First-principles data

We ran LDA on hexagonal Ag2 B3 (P6_3/mmc) (on the lattice of Ru2B3) and found that its computed band gap is 0.0 eV.
When monoclinic Cd1 O3 Zn2 (Cm) (+1.5% uniaxial strain along [100]) is calculated with PBE+D3, the energy relative to the unstrained cell is 0.790 meV/atom and the uniaxial stress, positive in tension is 1.239 GPa.
When Ba3Mg2HgB3O9F3 (R3) is calculated with PBE, the mean electron mass is 0.79 m_e.
We ran LDA on tetragonal Mn2Sb (dimanganese antimonide) (P4/nmm) (remark: not the ground state) and found that its density of states within about 0.2 eV of the Fermi level is 1.142 states/eV per atom, its spin polarisation near the Fermi level is 6.37 % and its largest spin moment on one atom is 2.682 μB. Experimentally, Mn2Sb (P4/nmm) has an ordered moment of 2.13 μB (single crystal, for Mn, single-crystal neutron diffraction extrapolated to 0 K).
When hexagonal Os (osmium) (P6_3/mmc) is calculated with LDA+SOC, the computed band gap is 0.0 eV. When it is measured, the band gap is 0 eV (a metal, no gap).
We ran LDA on hexagonal Al3 Sc2 Ta2 (P6/mmm) (+0.5% biaxial strain in the (0001) plane) and found that its density of states within about 0.2 eV of the Fermi level is 0.595 states/eV per atom.
We ran PBE on YSc2AlN4 (P4/mmm) (remark: doubtful: the gap is so narrow that the bands may be inverted) and found that its mean electron mass is 0.20 m_e.
When monoclinic Ni3 Pd1 Si4 (Pm) is calculated with PBEsol, the energy of formation is -0.6 eV/atom.
When rhombohedral C2 Ge1 Sc4 (R3m) is calculated with LDA, the energy of formation is -0.2 eV/atom.
When rhombohedral Bi2 Fe1 O6 Sc1 (R3) is calculated with SevenNet-l3i5 (machine-learned potential), the bulk modulus is 103 GPa.
We ran LDA on cubic CsTlCl3 (Fm-3m) and found that its hole mass (harmonic mean over directions) is 0.468 m_e.
When orthorhombic Cd3 Hg1 S2 Se2 (Pmm2) (+1.5% biaxial strain in the (100) plane) is calculated with Stillinger-Weber (force field), the volume is 27 Å³/atom.